DFT results

compound; space group; case; theory; remark; result; measured
SF8(01-12); R-3, No. 148; -; r2SCAN+rVV10; -; specific surface energy 0.09 J/m^2; -
Ni2Cu2Zn3Ge; Pn-3m; (110) surface; r²SCAN; on the NiCuZn2 side of (110), next to Ni; r2SCAN E_act for H2_ads dissociation 0.03 eV; -
DyCsO2; P63/mmc, No. 194; -; HSE; -; volume per atom 18.4 A^3/atom; -
ordered Hf0.5Ti0.5Se1.5S0.5; Pm, No. 6; -; the study of doping limits (r2SCAN+rVV10, against HSE06's band edges); -; "p-type doping limit above the VBM -0.10 eV; n-type pinning energy below the CBM -0.52 eV"; -
Zr2S; Pnma, No. 62; -; a learned potential, on a structure that the potential relaxed and DFT didn't; -; "MLIP-relaxed volume (no DFT relaxation) 18.86 A^3/atom; MLIP formation energy (MLIP-relaxed structure, no DFT relaxation) -1.134 eV per atom; MLP-predicted formation energy with respect to competing phases for a structure relaxed by the MLP only, without DFT 132 meV per atom"; -
Mn4VN5; I-4; -; r²SCAN; -; ΔHf -0.67 eV per atom; -
Al2CuPN4; Pmc21, No. 26; -; an optimally tuned hybrid with spin-orbit coupling; -; calculated E_gap 4.28 eV; -
Th5LaK2O11N; P-3m1, No. 164; -; HSE; -; magnetic moment per atom 0.00 μB/atom; -
cubic HfO2; Fm-3m; -; r²SCAN; -; magnetic moment per atom 0.00 μB/atom; -
Sn2PdSrO6; Cmmm, No. 65; -; HSE; -; calculated smallest direct gap 2.92 eV; -
Pd2Mo(0 0 1); P2/m, No. 10; -; RPBE; -; "E_ads(H) from RPBE -0.26 eV; RPBE Ead(OH) 1.01 eV; ΔE(*H) − ΔE(*OH) (GGA-RPBE) -1.27 eV"; -
indium monotelluride (InTe); P63/mmc, No. 194; -; r2SCAN+rVV10; -; volume per atom 35.6 A^3/atom; InTe (Fm-3m): volume 29.22 Å³/atom (diffraction)
SnBeAg2S4; I-4, No. 82; element: Sn; r2SCAN-L; -; "mean shielding of ¹¹⁹Sn 2618 ppm; spread of ¹¹⁹Sn's shielding between its sites 0 ppm"; -
NiPb15S32; I4, No. 79; -; HSEsol; -; volume per atom 22.9 A^3/atom; -
HgW3TaTi; P4/nmm, No. 129; -; r²SCAN; -; calculated E_gap 0.00 eV; -
SbAs3Se6; P21/m; (10-2) surface; HSE06, as a correction to r2SCAN+rVV10; about 0.4 eV more on a face of like energy; "HSE06-calculated ionization energy (IE) 5.03 eV; E_vac − E_CBM (HSE06, most stable face) 4.10 eV"; -
Ni2Sb; R-3m, No. 166; -; r²SCAN; -; ΔHf -0.05 eV per atom; -
ordered Mg0.5Hg0.5S; I-42d, No. 122; -; r²SCAN; -; "calculated density 4.95 g/cm³; energy relative to competing phases 36 meV per atom; E_coh 2.94 eV per atom"; -
PbVO4H; Pc, No. 7; -; r2SCAN+rVV10; -; volume per atom 14.0 A^3/atom; -
lanthanum hafnate pyrochlore(1 1 0); -; -; r²SCAN; -; ionization potential (IP) 5.55 eV; -
CO2TeF6(0 1 1); Cmmm, No. 65; -; r2SCAN+rVV10; -; specific surface energy 0.12 J/m^2; -
MgLiTeBr; Pca21, No. 29; Se_Br center; the study of a defect (r2SCAN+rVV10, along one configuration coordinate); -; "width of the acceptor-related luminescence band at room temperature 0.49 eV; Huang-Rhys factor of the defect 31.1"; -
BiSr2Li3(01-12); R-3m, No. 166; -; r2SCAN+rVV10; -; specific surface energy 0.45 J/m^2; -
OsTaHf2(1 1 0); Fm-3m, No. 225; -; r²SCAN; -; electron work function 4.38 eV; -